{"compound": "tetragonal SrO₂ (strontium peroxide)", "space_group": "I4/mmm", "method": "DFT-LDA", "average volume per atom [Å³ per atom]": 13, "expt.": "volume 13.76 Å³/atom (diffraction)"}